First-principles data

Ti5In3 (Cmmm), same cell size and shape as Ti5Mg3 by rMS-RPBEl => calculated band gap 0.00 eV
Nb2C (P-3m1), +2.25% biaxial strain parallel to (10-10) by r²SCAN => density of states within about 0.2 eV of the Fermi level 0.340 states/eV per atom, mean Fermi velocity 3.713 10⁵ m/s, energy relative to the unstrained cell 16.46 meV/atom, mean in-plane stress, positive in tension 8.421 GPa
Rb2Cu2STe (Amm2), -3% uniaxial strain along [010] by HSE06 => calculated smallest direct gap 2.545 eV
CaS2C2O6F6 (R-3), -1.2% biaxial strain parallel to (0001) by PET-OMat-S+D3(BJ) (machine-learned potential) => volume 15.1 Å³/atom
Li2BaNb2O7 (I4/mmm) by TASK => hole mass (harmonic mean over directions) 1.610 m_e
RTP (RbTiPO5), at 2.5 GPa by TASK (remark: doubtful) => mean electron mass 2.29 m_e
Zr2TiPd2Ni2As4 (Pm), -1.5% biaxial strain parallel to (001) by r²SCAN => longest distance from Ni to its first shell of neighbours 2.849 Å, strain normal to the (001) plane 1.249 %
Ta3W4 (R3m) by SevenNet-0 (machine-learned potential) => lowest optical phonon at the zone centre (negative if imaginary) 69.09 cm⁻¹
Ca2AlNS2 (Cmc21) by PET-MAD-S 1.6 (machine-learned potential) => bulk modulus 67 GPa
Sb2S2Se (R3m) by B1WC => calculated smallest direct gap 0.675 eV; vs observed: Sb2S2Se (alloy, Pnma): band gap = 1.42 eV (film, optical transmission)
LiO4Cl (P42/nmc) by MACE-MPA-0 (machine-learned potential) => energy of formation -0.69 eV/atom; vs observed: LiO4Cl (Pnma): formation enthalpy = -91 kcal/mol, or -0.658 eV/atom (298 K)
TiZrVTe6 (Cm), -0.8% biaxial strain parallel to (001) by r2SCAN+rVV10 => density of states within about 0.2 eV of the Fermi level 0.369 states/eV per atom, spin polarisation near the Fermi level 43.05 %, largest spin moment on one atom 1.890 μB, energy relative to the unstrained cell 0.851 meV/atom, mean in-plane stress, positive in tension -0.594 GPa
W2VSnS8 (Imm2), (010) in-plane biaxial strain of -2.25%, no out-of-plane cell relaxation by BEEF-vdW => net moment 0.11 μB/atom
Ga4Al2As3Sb3 (P3m1), +1.5% biaxial strain in the (0001) plane by PBEsol+D3(BJ) => calculated band gap 0.00 eV
Cu2ZrTe3 (Imm2) by PBEsol => volume 27.8 Å³/atom
NiTe (I4/m) by r2SCAN+SOC => volume 20.0 Å³/atom; vs observed: NiTe (P63/mmc): volume = 18.15 Å³/atom (diffraction)